crystal; symmetry; system; method; calculated lowest direct bandgap [eV]; experiment
elpasolite Cs2NaYF6; Fm-3m; -; r2SCAN; 8.100; -
defect stannite ZnIn2Se4; -; -; HSE06; 1.695; ZnIn2Se4 (I-42m): band gap 1.82 eV (film, 293 K, optical absorption)
NaSbO3; P4/mbm; P = 8 GPa; PBE; 2.125; NaSbO3 (ilmenite, R-3) at ambient pressure: band gap 3.6 eV
3R-MoS2; R3m; -; LDA (VWN); 1.770; -
Ba2SrZr3O9; Pmm2; -; r2SCAN; 4.043; -
SrBrI; P3m1; -; HSE06@PBE; 5.036; SrBrI (Pnma): optical gap 5.7 eV (78 K)
SnGeO4; I41/a; -; PBE0@PBE; 3.278; -
WMoO6; P4cc; (001) biaxial strain, ε = -2.25%; mBJ; 1.835; -
MgZn7S8; Pm; -; HSE06@PBE; 3.524; -
YLuO3; P3m1; uniaxially strained by +1.6% along [0001]; PBEsol; 4.336; -
O3-NaScO2; -; +2.4% uniaxial deformation along [0001], cell otherwise fixed; mBJ; 5.949; -
HfO2; P-3m1; +1.8% shear strain between [11-20] and [0001]; HSE06@PBE; 6.721; unstrained HfO2 (phase not stated): smallest direct gap 5.9 eV
Mo2SeTe3; P3m1; -; GW (G₀W₀@PBEsol); 1.123; -
YNbO4; P-4m2; P = 16 GPa; GW (G₀W₀@LDA); 3.352; YNbO4 (C2/c) at ambient pressure: band gap 4.4 eV (transmittance)
Cd3STe2; Cm; P = 2 GPa; r2SCAN; 0.771; -
CdCl2-type MgCl2; -; (0001) biaxial strain, ε = +3%; GW (G₀W₀@PBE); 7.703; unstrained MgCl2 (R-3m): band gap 9.2 eV